compound & space group & functional & remark & result & expt. \\
\hline
Na₂LiAlF₆ & P2₁/c & r2SCAN meta-GGA & - & largest phonon frequency in the Brillouin zone 699 cm⁻¹; frequency of the highest longitudinal optical (LO) mode at the Γ point 699 cm⁻¹; average phonon wavenumber 305 cm⁻¹; Θ_D from the first moment of the phonon DOS 585 K; largest phonon band gap 74 cm⁻¹; ZPVE 56.8 meV/atom & - \\
beta-SeO₂ & Pmc2₁ & r²SCAN+rVV10 & - & largest phonon frequency in the Brillouin zone 956 cm⁻¹; frequency of the highest longitudinal optical (LO) mode at the Γ point 956 cm⁻¹; average phonon wavenumber 363 cm⁻¹; Θ_D from the first moment of the phonon DOS 697 K; largest phonon band gap 139 cm⁻¹; ZPVE 67.6 meV/atom & - \\
NaB(OH)₄ & P2₁/c & r²SCAN+rVV10 & - & largest phonon frequency in the Brillouin zone 3784 cm⁻¹; frequency of the highest longitudinal optical (LO) mode at the Γ point 3784 cm⁻¹; average phonon wavenumber 988 cm⁻¹; Θ_D from the first moment of the phonon DOS 1895 K; largest phonon band gap 1919 cm⁻¹; ZPVE 183.7 meV/atom & - \\
ordered Mg₀.₅Zn₀.₅O & I-42d & r2SCAN meta-GGA & - & largest phonon frequency in the Brillouin zone 661 cm⁻¹; frequency of the highest longitudinal optical (LO) mode at the Γ point 661 cm⁻¹; average phonon wavenumber 363 cm⁻¹; Θ_D from the first moment of the phonon DOS 696 K; largest phonon band gap 24 cm⁻¹; ZPVE 67.5 meV/atom & - \\
2H-WS2 & P63/mmc & r²SCAN+rVV10 & - & largest phonon frequency in the Brillouin zone 444 cm⁻¹; average phonon wavenumber 284 cm⁻¹; Θ_D from the first moment of the phonon DOS 545 K; largest phonon band gap 110 cm⁻¹; ZPVE 52.9 meV/atom; specific heat at constant volume at 298 K 0.254 kJ/(kg K) & WS2 (2M (monoclinic, 1T' layers), C2/m): Debye temperature = 213.4 K (powder, calorimetric, heat capacity) \\
Cs5As2Br12 & R-3m & r²SCAN+rVV10 & may be too low, without LO-TO splitting & largest phonon frequency in the Brillouin zone 218 cm⁻¹ & - \\
KZn4AsP2 & R-3m & r2SCAN meta-GGA & - & largest phonon frequency in the Brillouin zone 336 cm⁻¹; frequency of the highest longitudinal optical (LO) mode at the Γ point 335 cm⁻¹; average phonon wavenumber 163 cm⁻¹; Θ_D from the first moment of the phonon DOS 312 K; largest phonon band gap 80 cm⁻¹; ZPVE 30.3 meV/atom & - \\
C₁₀H₁₆CdN₆NiO₂ & C2/c & r²SCAN+rVV10 & - & largest phonon frequency in the Brillouin zone 3534 cm⁻¹; average phonon wavenumber 1111 cm⁻¹; Θ_D from the first moment of the phonon DOS 2132 K; largest phonon band gap 670 cm⁻¹; ZPVE 206.7 meV/atom; specific heat at constant volume at 298 K 0.898 kJ/(kg K) & - \\